Simulation summary

When tetragonal strontium cyanamide (SrCN2) (I4/mcm, #140) is calculated with HSEsol, the atomic volume is 13.5 Å3/atom. Measurements on SrCN2 (R-3m) find a volume of 17.12 Å³/atom (293 K, diffraction).
When InTa2WSe6 (P-6) is calculated with the RPA on formation and cohesion (on r2SCAN's orbitals), the RPA-calculated E_form is -0.76 eV per atom and the cohesive energy in the random-phase approximation is 4.89 eV per atom.
When the (011) surface of SbC2N2F5 (Cmcm) is calculated with r2SCAN+rVV10, the E_surf is 0.16 J m-2.
When ThZr5GeN2Te (Pmmn) is calculated with r2SCAN meta-GGA, the atomic volume is 18.9 Å3/atom.
We ran r2SCAN+rVV10 on rhombohedral MoGa3Al (R-3m, #166) and found that its shear modulus of elasticity is 70 GPa and its tensile modulus is 170 GPa.
When tetragonal CdAl2SiAs4 (I-42m, #121) is calculated with r2SCAN+rVV10, the formation energy per atom is -0.39 eV per atom.
When tetragonal K4Nb12O19 (I4/mmm, #139) is calculated with r2SCAN meta-GGA, the incompressibility is 149 GPa.
When B2O3 (R-3) is calculated with r2SCAN+rVV10, the mass density is 2.27 g/cm3, the energy above the convex hull of competing phases is 64 meV atom⁻¹ and the cohesive energy is 6.75 eV per atom. As measured, B2O3 (amorphous) has a density of 1.8 g/cm³. As measured, B2O3 (phase not stated) has a cohesive energy of 6.18 eV per atom.
We ran r2SCAN+rVV10 on orthorhombic CdBeTe2 (Pmc21, #26) and found that its net magnetization is 0.00 μ_B/atom.
When CsIr2B2 (I4/mmm) is calculated with r2SCAN+rVV10, the shear modulus of elasticity is 41 GPa and the tensile modulus is 104 GPa.
We ran r2SCAN meta-GGA on the (110) surface of Li4CaO (I4/mmm) and found that its E_surf is 0.53 J m-2.
We ran r2SCAN meta-GGA on cubic Rh2Ge (Fm-3m, #225) and found that its atomic volume is 15.4 Å3/atom. Measurements on Rh2Ge (Pnma) find a volume of 13.73 Å³/atom (diffraction).
When the (10-1) surface of Cs3TiS3 (P-1) is calculated with r2SCAN meta-GGA, the ionization energy is 1.22 eV.
When monoclinic SrSnAs2 (C2/c, #15) is calculated with r2SCANh, the net magnetization is 0.00 μ_B/atom.
When BeZn15 (P-6m2) is calculated with r2SCAN+rVV10, the mass density is 7.53 g/cm3, the energy above the convex hull of competing phases is 34 meV atom⁻¹, the cohesive energy is 1.79 eV per atom and the density of states at the Fermi energy is 0.17 per eV per atom.
When a (0001)-oriented surface of rhombohedral NiPd (R-3m, #166) (slab: large) is calculated with r2SCAN meta-GGA, the oxygen adsorption energy calculated with the r²SCAN functional is 1.97 eV.
When a (10-11)-oriented surface of hexagonal Zr5Ir3C (P63/mcm, #193) is calculated with r2SCAN meta-GGA, the E_surf is 1.97 J m-2.
We ran DFT (PBEsol) on rhombohedral Hf4TaC5 (R-3m, #166) and found that its mass density is 13.29 g/cm3, its energy above the convex hull of competing phases is 12 meV atom⁻¹ and its density of states at the Fermi energy is 0.22 per eV per atom.
We ran r2SCAN meta-GGA on triclinic Ni6IrZn3Al2 (P1, #1) and found that its incompressibility is 190 GPa.
When tetragonal CrNbMo2O10 (P4/n, #85) is calculated with r2SCAN+U, the formation energy per atom is -2.20 eV per atom.
We ran r2SCAN0 on RbAg7Bi8F32 (P4/mmm) and found that its mass density is 7.05 g/cm3 and its energy above the convex hull of competing phases is 24 meV atom⁻¹.
When monoclinic In2CrMo5S6 (Pm, #6) is calculated with r2SCAN+rVV10, the formation energy per atom is -0.57 eV per atom.
We ran r2SCAN meta-GGA on the (1-11) surface of OsSi2P4 (P1) and found that its E_surf is 1.31 J m-2.
We ran r2SCAN meta-GGA on the (321) surface of Ag3Pb2Ge3P6 (I-43m) (remark: perhaps lowered by a distortion) and found that its E_surf is 0.82 J m-2.
When a (201)-oriented surface of orthorhombic LuNiSn (Pnma, #62) (no spin) is calculated with r2SCAN meta-GGA, the E_surf is 1.39 J m-2.
We ran r2SCAN meta-GGA on tetragonal CaSiAs2 (I-42d, #122) and found that its mass density is 3.75 g/cm3, its energy above the convex hull of competing phases is 73 meV atom⁻¹ and its cohesive energy is 3.82 eV per atom.
When rhombohedral (XeF2)(TeF6) (R-3, #148) is calculated with r2SCAN+rVV10, the atomic volume is 18.6 Å3/atom.
We ran r2SCAN+U on the (010) surface of Li2GaRhTi2O8 (P212121) (on: cation) and found that its adsorption energy of H2O at a cation site is -1.15 eV, its adsorption energy of NH3 at a cation site is -1.62 eV and its H2O adsorption energy minus NH3 adsorption energy on a metal/metalloid cation is 0.47 eV.
When monoclinic AgW2Se2S2I (Pc, #7) is calculated with G₀W₀@r2SCAN (with r2SCAN's spin-orbit coupling added), the theoretical direct QP gap (G₀W₀+SOC) is 1.03 eV and the lowest direct bandgap relative to the fundamental bandgap (one-shot GW with spin-orbit interaction) is 0.00 eV.
We ran r2SCAN meta-GGA on monoclinic Ir2Sn4GeSi (P21, #4) and found that its incompressibility is 92 GPa.
When a (10-13)-oriented surface of trigonal LaBiMnO6 (P-31c, #163) is calculated with r2SCAN meta-GGA, the E_surf is 1.06 J m-2.
We ran r2SCAN meta-GGA on hexagonal RuZn3 (P63/mmc, #194) and found that its net magnetization is 0.00 μ_B/atom.